Simulation summary

We ran PBEsol on rutile stannic oxide (P4_2/mnm, tetragonal) and found that its formation energy is -1.74 eV per atom. Measurements on SnO2 (P42/mnm) find a formation enthalpy of -580.8 kJ/mol (cassiterite, 298 K). When Nb2TiN3 (P4/mmm, tetragonal) is calculated with PBEsol, the volume is 10.1 Å³ per atom. When Mn2Ca3O7 (Cmcm, orthorhombic) (-2.4% uniaxial strain along [001]) is calculated with MACE-MPA-0+D3(BJ) (machine-learned potential), the energy relative to the unstrained cell is 4.239 meV/atom and the uniaxial stress, positive in tension is -5.051 GPa. When Ni2In-type InCu2 (on the lattice of Ni2In) is calculated with PW91, the density of states within about 0.2 eV of the Fermi level is 0.192 states/eV per atom. We ran PBEsol+D3 on AlGa3As3Sb (Cm, monoclinic) and found that its calculated band gap is 0.45 eV. We ran PET-MAD-S 1.6 (machine-learned potential) on GaAuIn2P4 (Pmm2, orthorhombic) (remark: without LO-TO splitting) and found that its highest zone-center phonon is 339 cm⁻¹. When indium(III) antimonide-I is calculated with PBE, the volume is 36.5 Å³ per atom. As measured, it has a volume of 34.12 Å³/atom (diffraction). We ran PBEsol on Li (Fm-3m) and found that its density of states within about 0.2 eV of the Fermi level is 0.497 states/eV per atom and its mean Fermi velocity is 7.951 10⁵ m/s. When Zn2SeTe (P3m1) is calculated with r²SCAN (remark: doubtful: it includes the strain energy of another functional's geometry), the formation energy is -0.67 eV per atom. We ran PBEsol on In2AlSc5N8 (P2, monoclinic) (-1.5% biaxial strain in the (001) plane) and found that its lattice constant a is 5.408 Å, its lattice constant b is 6.210 Å, its lattice constant c is 5.520 Å, its density is 5.623 g/cm³, its mean distance to the nearest neighbour is 2.160 Å and its shortest distance from In to its first shell of neighbours is 2.250 Å. We ran rVV10 on Zr2NbScF6 (Amm2, orthorhombic) (at 1.5 GPa) and found that its volume is 14.1 Å³ per atom. When 1T-hafnium disulphide (+3% biaxial strain in the (0001) plane, other dimensions held) is calculated with PBEsol, the calculated smallest direct gap is 1.588 eV.